{"formula": "ordered Hg0.5Zn0.5S", "sg": "P3m1", "case": "(0001) biaxial strain, ε = -3%", "xc": "PET-OMat-S (machine-learned potential)", "V/N [Å3/atom]": 23}
{"formula": "Fe3NiB2", "sg": "Cmcm", "case": "(001) biaxial strain, ε = -1%", "xc": "r2SCAN meta-GGA", "V/N [Å3/atom]": 9}
{"formula": "CoNi4Si10", "sg": "R-3m", "xc": "MACE-MPA-0 (machine-learned potential)", "V/N [Å3/atom]": 13}
{"formula": "B2 NiTi", "sg": "Pm-3m", "xc": "DFT (PBEsol)", "V/N [Å3/atom]": 13, "lab value": "NiTi (P21/m): volume 13.64 Å³/atom (diffraction)"}
{"formula": "Cs2SrSiO4", "sg": "P-3m1", "xc": "DFT (PBEsol)", "V/N [Å3/atom]": 17}
{"formula": "vacancy-ordered double perovskite cesium hexachloroplumbate(IV)", "sg": "Fm-3m", "xc": "PBEsol+D3(BJ)", "V/N [Å3/atom]": 29, "lab value": "volume 31.39 Å³/atom (diffraction)"}
{"formula": "PtCu2Al2", "sg": "R3m", "xc": "DFT (PBEsol)", "V/N [Å3/atom]": 14}
{"formula": "titania", "sg": "Fd-3m", "case": "under 3 GPa", "xc": "GFN1-xTB (tight binding)", "V/N [Å3/atom]": 20, "lab value": "TiO2 (P42/mnm) at ambient pressure: volume 10.39 Å³/atom (diffraction)"}
{"formula": "Ti6CN5", "sg": "P2/m", "case": "-1.5% uniaxial strain along [010]", "xc": "MACE-MPA-0 (machine-learned potential)", "V/N [Å3/atom]": 10}
{"formula": "Janus SnSSe", "xc": "DFT-LDA", "V/N [Å3/atom]": 23}
{"formula": "GeSi5", "sg": "Pmma", "case": "at 1.5 GPa", "xc": "Tersoff (force field)", "V/N [Å3/atom]": 20}
{"formula": "TaW3Mo2", "sg": "Cm", "case": "-3% uniaxial strain parallel to [010]", "xc": "DFT-LDA", "V/N [Å3/atom]": 15}
{"formula": "WMo3S3Se5", "sg": "P3m1", "case": "(0001) biaxial strain, ε = +2.4%", "xc": "PBE+D3(BJ)", "V/N [Å3/atom]": 20}
{"formula": "Pb2SnNb3O9", "sg": "P-3m1", "case": "+1% uniaxial strain parallel to [11-20]", "xc": "DFT (PBEsol)", "V/N [Å3/atom]": 13}
{"formula": "TaSiGe2", "sg": "P-4m2", "xc": "DFT (PBE)", "V/N [Å3/atom]": 24}
{"formula": "ordered WS1.5Se0.5", "sg": "P-6m2", "xc": "PBE+D3(BJ)", "V/N [Å3/atom]": 18}
{"formula": "scandium aluminate", "sg": "R3c", "case": "(0001) biaxial strain, ε = -1.6%", "xc": "DFT (PBEsol)", "V/N [Å3/atom]": 10, "lab value": "unstrained ScAlO3 (Pnma): volume 9.30 Å³/atom (diffraction)"}
{"formula": "Al3SbAs2", "sg": "I-4m2", "xc": "PET-MAD-S 1.6 (machine-learned potential)", "V/N [Å3/atom]": 25}
{"formula": "Pb2WTeO8", "sg": "I-4", "xc": "SevenNet-0 (machine-learned potential)", "V/N [Å3/atom]": 16}
{"formula": "Ni4TiGeO8", "sg": "F-43m", "case": "(111) biaxial strain, ε = +2.25%", "xc": "PET-OMat-S (machine-learned potential)", "V/N [Å3/atom]": 11}
{"formula": "Ru2CoNiSi8", "sg": "P2/m", "xc": "PET-OMat-S (machine-learned potential)", "V/N [Å3/atom]": 14}
{"formula": "NbW2MoS8", "sg": "Pmm2", "xc": "GFN1-xTB (tight binding)", "V/N [Å3/atom]": 17}
{"formula": "Tm2V6Mn2Fe9", "sg": "R-3m", "xc": "DFT (PBE)", "V/N [Å3/atom]": 13}
{"formula": "ordered Ga0.2Al0.8Sb", "sg": "Imm2", "case": "(010) biaxial strain, ε = -2.25%", "xc": "DFT (PBEsol)", "V/N [Å3/atom]": 28}
{"formula": "PbZnTe2", "sg": "R-3m", "xc": "DFT (PBE)", "V/N [Å3/atom]": 29}
{"formula": "Hg5SeTe4", "sg": "Cm", "case": "+1% biaxial strain in the (001) plane", "xc": "RPBE", "V/N [Å3/atom]": 37}
{"formula": "HgZnSTe", "sg": "R3m", "case": "under 4 GPa", "xc": "r2SCAN meta-GGA", "V/N [Å3/atom]": 25}
{"formula": "SnSi2Ge3", "sg": "C222", "case": "(001) biaxial strain, ε = -1%", "xc": "PET-OMat-S (machine-learned potential)", "V/N [Å3/atom]": 24}
{"formula": "TaW2Mo", "sg": "C2/m", "case": "C2/m-ordered, unlike-pair fraction 67%", "xc": "r2SCAN meta-GGA", "V/N [Å3/atom]": 16}
{"formula": "zinc-blende GaAs", "sg": "F-43m", "xc": "MACE-MPA-0 (machine-learned potential)", "V/N [Å3/atom]": 24, "lab value": "volume 22.59 Å³/atom (diffraction)"}
{"formula": "ordered NbAs0.375P0.625", "sg": "Cm", "case": "(001) biaxial strain, ε = +1%", "xc": "r2SCAN meta-GGA", "V/N [Å3/atom]": 17}
{"formula": "Sr2PbMgNb2O9", "sg": "P-3m1", "case": "under 5 GPa", "xc": "PET-OMat-S (machine-learned potential)", "V/N [Å3/atom]": 13}